Calculated properties

[DFT-PBEsol] BeCd2Te3 in P3m1, no. 156: lowest zone-centre optic mode frequency (negative when imaginary) = 26.56 cm-1, average κ_L at 300 K = 4.053 W/mK, phonon thermal conductivity κ_ph in the plane normal to c at 300 K = 4.107 W/mK, κ_L along the c axis at 300 K = 3.947 W/mK, directionally averaged lattice thermal conductivity at 300 K without isotope scattering = 4.131 W/mK
[DFT-r2SCAN] CaAg2GaGe in I4mm, no. 107, in the SrAg2GaGe lattice: lowest zone-centre optic mode frequency (negative when imaginary) = 43.24 cm-1
[PET-OMat-S (machine-learned potential)] Cu6InSb in P-6m2, no. 187: lowest zone-centre optic mode frequency (negative when imaginary) = 87.76 cm-1
[DD-RSH-CAM] ZrSn2S4Se2 in P3m1, no. 156, uniaxially strained by -1.5% along [11-20]: calculated direct band gap = 2.024 eV
[DFT-HSE06] Ti2WIn in P4/mmm, no. 123, ε = +3% along [110], all other strain components zero: average DOS within approximately ±0.2 eV of the Fermi level = 0.439 states/eV per atom, Fermi-surface average of v_F = 4.437 10⁵ m/s, strain energy per atom = 12.82 meV per atom, longitudinal stress in uniaxial tension (+) or compression (−) = 7.629 GPa
[DFT-r2SCAN] Pb2ZnS3 in Immm, no. 71: ρ_calc = 6.886 g/cc, average nearest-neighbor distance ⟨d_NN⟩ = 2.680 Å, lattice parameter a = 3.871 Å, lattice parameter b = 5.854 Å, lattice parameter c = 12.26 Å, ⟨d⟩ from the Zn site to its 6 NNs = 2.673 Å
[DFT-r2SCAN] Ti2TaIn in P4/mmm, no. 123: average DOS within approximately ±0.2 eV of the Fermi level = 0.900 states/eV per atom, Fermi-surface average of v_F = 3.420 10⁵ m/s, Voigt–Reuss–Hill shear modulus = 56.97 GPa, Hill-averaged Young's modulus = 148.5 GPa, elastic stiffness coefficient c11 = 168.1 GPa, elastic stiffness coefficient c12 = 124.7 GPa
[DFT-PBEsol] Sr3CaZn2N3Cl3 in Cm: effective mass of electrons = 0.29 m_e
[DFT-HSE06] AgTlTe in Pnma, -0.8% biaxial strain in the (001) plane: calculated band gap = 1.15 eV
[GW (G₀W₀@PBEsol)] CN2OS2 in P212121, no. 19, pressurized to 2 GPa: calculated band gap = 4.06 eV
[DFT-r2SCAN] MoSSe in Pnma, no. 62, in the ZrSSe lattice: calculated band gap = 0.00 eV [experiment: MoSSe (P3m1): band gap 1.96 eV (film, 1 layer, 13 K, scanning tunnelling spectroscopy)]
[DFT-r2SCAN] Mg3HgTe4 in Pm, no. 6 (remark: without LO-TO splitting): highest-frequency Γ mode without LO–TO splitting = 268 cm-1
[DFT-HSE06] Sc3Co2Ga in P4/mmm, -3.6% uniaxial strain along [001], other dimensions held: calculated band gap = 0.00 eV
[DFT-HSE06] AgCuS in P63/mmc, no. 194: lowest zone-centre optic mode frequency (negative when imaginary) = 19.16 cm-1
[PET-OMAD-S+D3(BJ) (machine-learned potential)] Li2InAlSe4 in I-4, no. 82: Voigt–Reuss–Hill shear modulus = 14.41 GPa, Hill-averaged Young's modulus = 38.57 GPa, elastic stiffness coefficient c11 = 51.26 GPa, elastic stiffness coefficient c12 = 30.32 GPa, elastic stiffness coefficient c13 = 35.71 GPa, elastic stiffness coefficient c33 = 53.77 GPa
[N12-SX] MoN2F4 in P-1, no. 2, pressurized to 1 GPa: calculated band gap = 2.07 eV